First-principles data

| crystal | symmetry | case | theory | remark | result | expt. |
|---|---|---|---|---|---|---|
| zinc-blende GaP | F-43m | - | PET-OMat-S (machine-learned potential) | - | volume 20.9 Å^3/atom | volume = 20.24 Å³/atom (diffraction) |
| CdHgAsF | R3m, rhombohedral | - | PET-MAD-S 1.6 (machine-learned potential) | - | volume 25.2 Å^3/atom | - |
| Cd$_{2}$Zn$_{2}$S$_{3}$Se | Pmm2, orthorhombic | - | B3LYP | - | computed smallest direct gap 2.671 eV | - |
| InScO$_{3}$ | C2/m, monoclinic | fixed InGaO$_{3}$ cell | rSCAN | - | computed electronic band gap 4.06 eV | - |
| Cr4Sb2O9 | Pbam | - | PBE+U | - | volume 13.5 Å^3/atom | - |
| TiSiC2 | P63mc | +1.6% biaxial strain in the (11-20) plane, other dimensions held | SCAN | - | electron effective mass m* 0.72 m0 | - |
| HfTaAlC | P-3m1, trigonal | uniaxial strain ε = +2.4% along [0001] | GGA-PBE | - | lattice parameter a 3.168 angstrom; lattice constant c 14.48 angstrom; theoretical density 10.51 g/cm³; average distance from each atom to its closest neighbor 2.398 angstrom; minimum first-shell distance around Al 2.922 angstrom; longest Al bond length in the first coordination shell 3.168 angstrom | - |
| NiPt$_{3}$GeSi$_{3}$ | Pm, monoclinic | -2.4% isotropic strain within the (010) plane | GGA-PBE | - | longest Ni bond length in the first coordination shell 2.950 angstrom; strain perpendicular to the (010) plane 2.675 % | - |
| KSn2AsBr2 | P-6m2 | +3.6% shear strain between [0001] and [11-20] | rev-vdW-DF2 | - | computed electronic band gap 0.00 eV | - |
| RuV$_{3}$O$_{6}$ | R3m, rhombohedral | - | GGA-PBE | doubtful | mean distance d$_{avg}$ of the 3 nearest atoms from the Ru site 1.943 angstrom | - |
| SnBiSbTe$_{4}$ | - | free-standing 2D crystal, uniaxially strained in-plane by +3%, normal to a shortest lattice vector | GGA-PBE | - | computed smallest direct gap 0.813 eV | - |
| cubic perovskite NdAlO3 | Pm-3m | - | GGA-PBE | - | volume 10.6 Å^3/atom | NdAlO3 (R-3c): volume = 10.69 Å³/atom (diffraction) |
| rutile ruthenium(IV) oxide | - | - | GGA-PBE | - | volume 10.7 Å^3/atom | volume = 10.45 Å³/atom (diffraction) |
| SnSi$_{4}$ | Imma, orthorhombic | - | PW91 | doubtful: the gap is so narrow that the bands may be crossed or inverted | computed electronic band gap 0.08 eV | - |
| Bi$_{2}$SeTe$_{2}$ | - | free-standing 2D crystal | LDA (VWN) | - | electron effective mass m* 0.09 m0 | - |
| dhcp aluminum | - | +1% isotropic strain within the (0001) plane | GGA-PBE | without LO-TO splitting | top zone-centre optical mode 312 cm-1 | - |